First-principles data

- Pb3STe2 [P-3m1]: DFT-HSE06 calculated band gap Eg 1.05 eV
- Hg2Mg4Se5Te [P3m1]: DFT-r2SCAN ρ_calc 4.987 g/cm3, average nearest-neighbor distance 2.619 Å, unit cell dimension a 4.325 Å, c lattice constant 20.99 Å, avg. NN distance at the Mg site (4 neighbors) 2.611 Å
- tetragonal Ti5RhAl10 [P4mm, No. 99]: DFT (LDA) electronic density of states near the Fermi level (within about 0.4 eV) 0.528 states/eV per atom
- KNbO3 [Pm-3m]: DFT-PBE unit cell dimension a 4.026 Å, ρ_calc 4.582 g/cm3, average nearest-neighbor distance 2.180 Å [lab value: a = 4.02 Å (E2_1 (perovskite type), listed as cubic, diffraction), density 4.634 g/cm³ (cubic perovskite, calculated from crystal structure)]
- monoclinic GdGa3O6 [Cm, No. 8], on the lattice of InGa3O6: DFT-PBEsol mh* (harmonic average over directions) 1.294 mₑ, maximum site-projected spin moment 6.765 μ_B
- NiPS3 [C2/m]: PBE+D3(BJ) (remark: not the ground state) cell volume per atom 17.7 A^3/atom
- B4 magnesia, at 1.5 GPa: SCAN cell volume per atom 10.9 A^3/atom [lab value: MgO (Fm-3m) at ambient pressure: volume 9.34 Å³/atom (296 K, diffraction)]
- alpha-cesium antimony chloride [P321, No. 150]: DFT-r2SCAN CBM effective mass 0.92 mₑ